First-principles data

Calculations on Sr2CaTe3 [P-3m1] with LDA yield a theoretical lowest direct band-gap energy E_dir of 2.283 eV.

With PET-MAD-S 1.6+D3(BJ) (machine-learned potential), we obtain for Sc2Te3 [P-3m1] an average volume per atom of 30.2 Å³/atom. Experimentally, Sc2Te3 (Fddd) has a volume of 29.41 Å³/atom (298 K, diffraction).

Calculations on NiPtAl2 [P4/mmm] (uniaxially strained by +1.6% along [001], zero transverse strain) with HSE06 yield a density of states within about 0.2 eV of the Fermi energy of 0.328 states/eV per atom, a mean Fermi velocity ⟨v_F⟩ of 8.443 10⁵ m/s, a strain energy of 2.510 meV/atom and a uniaxial stress σ (positive in tension) of 3.515 GPa.

With r2SCAN, we obtain for HfSeH2 [R3m] an average volume per atom of 12.0 Å³/atom.

Calculations on K2AuBr2Cl2 [Cmmm] (-1.5% biaxial strain in the (001) plane) with HSE06 yield a lowest zone-center optical phonon frequency (negative if imaginary) of 44.34 cm^-1.

Calculations on AlNbO4 [F-43m] (2 GPa) with DD-r2SCANH yield a theoretical bandgap energy of 9.29 eV.

With SevenNet-l3i5 (machine-learned potential), we obtain for ordered Ni5Si0.5Ge0.5 [P-1] an average volume per atom of 11.0 Å³/atom.

Calculations on Cd3MnSe4 [R3m] with HSE12s (remark: not the ground state) yield an elastic constant C33 of 82.47 GPa, an elastic constant C44 of 14.47 GPa, a maximum local spin moment of 4.667 μ_B, a Poisson's ratio (Voigt–Reuss–Hill average) of 0.354, a v_L (polycrystal) of 3.770 km/s and a transverse sound velocity v_t of the polycrystalline aggregate of 1.794 km/s.

With DSH, we obtain for PdSnSe3 [C2/m] a theoretical bandgap energy of 1.72 eV.

With HSE06, we obtain for diamond (C) ((110)-plane biaxial strain: +2.4%, cell clamped out of plane) a theoretical bandgap energy of 5.08 eV. As measured, unstrained C (diamond, Fd-3m) has a band gap of 5.3 eV (298 K).

Calculations on ordered MnS0.8Se0.2 [Cm] with r2SCAN (remark: not the ground state) yield an enthalpy of formation of -1.02 eV atom⁻¹.

With r2SCAN, we obtain for Cu2MgSiS4 [I-42m] (remark: without LO-TO splitting) a maximum zone-center phonon frequency (no LO-TO splitting) of 503 cm^-1.

Calculations on Zr2PtCuAl4 [Amm2] with optB86b-vdW yield a density of states within about 0.2 eV of the Fermi energy of 0.554 states/eV per atom.

Calculations on AgAlS2 [R-3m] (-1% biaxial strain in the (0001) plane) with r2SCAN yield an out-of-plane strain normal to (0001) of 0.265 %.

With LDA, we obtain for 1T-VSe2 [P-3m1] (+4.5% shear strain between [1-100] and [11-20]) (remark: doubtful; without LO-TO splitting) a maximum zone-center phonon frequency (no LO-TO splitting) of 365 cm^-1.

Calculations on MnCr2Se4 [P-1] (-2% biaxial strain parallel to (001)) with HSE06 yield a maximum local spin moment of 4.340 μ_B.

Calculations on Cu2ScAlSe4 [I-42m] (+1% biaxial strain in the (001) plane) with r2SCAN+D3(BJ)+SOC yield a strain energy of 0.988 meV/atom and a mean in-plane stress (negative in compression) of 0.701 GPa.

Calculations on BaCaN4 [C2] with r2SCAN yield an average volume per atom of 15.5 Å³/atom.

Calculations on CsTlCu2Br3Cl [P1] (+2.4% biaxial strain parallel to (001)) with r2SCAN yield a lowest zone-center optical phonon frequency (negative if imaginary) of 19.54 cm^-1, a mean high-frequency relative permittivity of 3.351 and an isotropically averaged refractive index n(λ → ∞) of 1.831.

Calculations on Y3Sc2InN6 [C2/m] (uniaxially strained by +3.6% along [010], zero transverse strain) with r2SCAN (remark: doubtful) yield a mean high-frequency relative permittivity of 8.630 and an isotropically averaged refractive index n(λ → ∞) of 2.938.

Calculations on RbCrS2 [R3m] (-2% biaxial strain parallel to (10-10)) with r2SCAN (remark: without LO-TO splitting) yield a maximum zone-center phonon frequency (no LO-TO splitting) of 339 cm^-1.

Calculations on Mg2GeSiSb4 [I-4] with GW (G₀W₀@HSE06) yield a theoretical lowest direct band-gap energy E_dir of 1.556 eV.

Calculations on ZnHgPb2O6 [R3] with HSE06 (remark: doubtful) yield a harmonic mean of the directional hole effective masses of 0.939 m_e.

Calculations on Ca3LaFe4C4 [I4mm] with r2SCAN (remark: without LO-TO splitting) yield a maximum zone-center phonon frequency (no LO-TO splitting) of 633 cm^-1.